First-principles data

trigonal Ge₂SiC (P3m1), 0.5 GPa / r²SCAN+rVV10 / electronic DOS in a window of about ±0.2 eV centered on the Fermi energy 0.373 states/eV per atom / Fermi velocity averaged over the Fermi surface 6.895 10⁵ m/s
tetragonal NiMgH₂ (P4/mmm) / r²SCAN+rVV10 / electronic DOS in a window of about ±0.2 eV centered on the Fermi energy 0.167 states/eV per atom / Fermi velocity averaged over the Fermi surface 8.107 10⁵ m/s
monoclinic NiPt₂IrSi₄ (Pm), biaxially strained by +3% in the (100) plane / DFT (LDA) / electronic DOS in a window of about ±0.2 eV centered on the Fermi energy 0.286 states/eV per atom / total energy per atom referenced to zero strain 25.69 meV per atom / avg. in-plane stress (+ = tension) 9.412 GPa
rock-salt titanium(IV) carbide (Fm-3m), 5 GPa / DFT-r2SCAN / electronic DOS in a window of about ±0.2 eV centered on the Fermi energy 0.127 states/eV per atom / melting point 3477 K [observed: TiC (Fm-3m) at ambient pressure: melting point = 3373 K]
A15 AuZr₃ / optB88-vdW / electronic DOS in a window of about ±0.2 eV centered on the Fermi energy 1.128 states/eV per atom
orthorhombic MoWS₆ (Amm2), biaxially strained by +4.5% in the (001) plane / DFT (LDA) / electronic DOS in a window of about ±0.2 eV centered on the Fermi energy 0.303 states/eV per atom
cubic PbSbO₃ (Pm-3m) / DFT-r2SCAN / electronic DOS in a window of about ±0.2 eV centered on the Fermi energy 0.143 states/eV per atom
cubic CdMgSc₆C₂ (Fm-3m), biaxially strained by -1.5% in the (001) plane / DFT-r2SCAN / electronic DOS in a window of about ±0.2 eV centered on the Fermi energy 1.052 states/eV per atom
MnFe2Co (R-3m), -1% uniaxial strain along [11-20] / DFT-PBE (remark: doubtful) / electronic DOS in a window of about ±0.2 eV centered on the Fermi energy 1.334 states/eV per atom / Fermi velocity averaged over the Fermi surface 2.809 10⁵ m/s / spin polarisation near the Fermi level -11.01 % / largest local magnetic moment (spin contribution) 1.800 μB / total energy per atom referenced to zero strain 0.735 meV per atom / uniaxial stress (tension positive) -2.332 GPa
monoclinic PtZrP₂Br₂ (Pm) / r²SCAN+rVV10 (remark: doubtful) / electronic DOS in a window of about ±0.2 eV centered on the Fermi energy 0.330 states/eV per atom
orthorhombic silver antimony disulfide (AgSbS₂) (Pmmm), biaxially strained by +0.8% in the (001) plane / DFT-PBE / electronic DOS in a window of about ±0.2 eV centered on the Fermi energy 0.535 states/eV per atom / Fermi velocity averaged over the Fermi surface 5.288 10⁵ m/s
B2 AuZn (Pm-3m) / DFT-PBE / electronic DOS in a window of about ±0.2 eV centered on the Fermi energy 0.233 states/eV per atom / Fermi velocity averaged over the Fermi surface 15.60 10⁵ m/s
orthorhombic CoYC₂ (Amm2) / DFT-r2SCAN / electronic DOS in a window of about ±0.2 eV centered on the Fermi energy 0.357 states/eV per atom / Fermi velocity averaged over the Fermi surface 2.342 10⁵ m/s
cubic perovskite NbBaO₃ (Pm-3m), [110]–[001] shear strain: +4.5% / SCAN / electronic DOS in a window of about ±0.2 eV centered on the Fermi energy 0.262 states/eV per atom / total energy per atom referenced to zero strain 7.087 meV per atom / τ 3.631 GPa
body-centered cubic columbium / DFT-PBE / electronic DOS in a window of about ±0.2 eV centered on the Fermi energy 1.471 states/eV per atom / Fermi velocity averaged over the Fermi surface 5.760 10⁵ m/s
B2 iron rhodium (Pm-3m), (001) in-plane biaxial strain of -4.5%, no out-of-plane cell relaxation / DFT-PBE / electronic DOS in a window of about ±0.2 eV centered on the Fermi energy 1.084 states/eV per atom / Fermi velocity averaged over the Fermi surface 3.208 10⁵ m/s / spin polarisation near the Fermi level -55.96 % / largest local magnetic moment (spin contribution) 2.986 μB [observed: unstrained FeRh (CsCl type, Pm-3m): ordered moment = 3.17 μB (for Fe, ferromagnetic state above 320 K, near-equiatomic)]